Computed values

r2SCAN+U gives CuCoO(PO4) (C2/c) a cell volume per atom of 10.8 Å³/atom.
r2SCAN gives LiLuPb (F4̄3m) a cell volume per atom of 23.1 Å³/atom.
r2SCAN+rVV10 predicts that AgSbTe (Pnma) has a cell volume per atom of 32.6 Å³/atom.
r2SCAN predicts that MgHfPt₂ (Fm3̄m) has a cell volume per atom of 17.0 Å³/atom.
r2SCAN gives TiVMoB₇ (R3̄m) a cell volume per atom of 8.2 Å³/atom.
r2SCAN predicts that MgZrIn2 (P4/mmm) has a cell volume per atom of 22.2 Å³/atom.
r2SCAN+rVV10 gives Tl₃CdF₅ (P4/nmm) a cell volume per atom of 18.8 Å³/atom.
r2SCAN+U+rVV10 gives NbV2Cl7 (C2/m) a cell volume per atom of 22.7 Å³/atom.
r2SCAN gives SrIrIn₄ (Fmmm) (without spin polarization) a cell volume per atom of 25.2 Å³/atom.
r2SCAN predicts that KMgAs (P4/nmm) has a cell volume per atom of 26.8 Å³/atom.
r2SCAN+rVV10 predicts that BaSrAg₂ (P4/nmm) has a cell volume per atom of 35.1 Å³/atom.
r2SCAN gives Tm₂Yb₅O₈ (R3̄m) a cell volume per atom of 13.4 Å³/atom.
Experimentally, EuMg2Bi2 (P-3m1) has a volume of 30.90 Å³/atom (173 K, diffraction). r2SCAN+rVV10 predicts that EuMg2Bi2 (P-3m1) has a cell volume per atom of 30.8 Å³/atom.
r2SCAN gives Rb₂PdI₅ (C2/m) a cell volume per atom of 43.4 Å³/atom.
Experiment gives Cs2PtI6 (Fm-3m) a volume of 40.73 Å³/atom (diffraction). r2SCAN+rVV10 gives cesium platinum iodide (Cs₂PtI₆) (Fm3̄m) a cell volume per atom of 40.4 Å³/atom.
As measured, As (R-3m) has a volume of 21.33 Å³/atom (78 K, diffraction). PBE gives arsenic (As) (Cmmm) (without spin polarization) a cell volume per atom of 20.6 Å³/atom.
r2SCAN+U predicts that NaCr₃O₈ (C2/m) has a cell volume per atom of 13.1 Å³/atom.
In experiments on BeP2O6 (P21/c), the volume is 11.51 Å³/atom (diffraction). PBE0 gives beryllium metaphosphate (BeP₂O₆) (Ibam) a cell volume per atom of 12.1 Å³/atom.
When Na2NiO2 (Cmc21) is measured, the volume is 11.84 Å³/atom (diffraction). r2SCAN+rVV10 predicts that Na₂NiO₂ (C2/m) has a cell volume per atom of 11.4 Å³/atom.
r2SCAN+rVV10 gives 1T-Sc₂CCl₂ (P3̄m1) a cell volume per atom of 18.0 Å³/atom.
r2SCAN predicts that MgTi₂Rh₄Pd₅ (P4/mmm) has a cell volume per atom of 14.5 Å³/atom.
r2SCAN predicts that NaNiO (I4/mmm) has a cell volume per atom of 14.4 Å³/atom.
r2SCAN+rVV10 predicts that Sr₂BeP₂ (P2₁/c) has a cell volume per atom of 22.8 Å³/atom.
r2SCAN gives CaNiAl₄ (Cmcm) a cell volume per atom of 17.4 Å³/atom.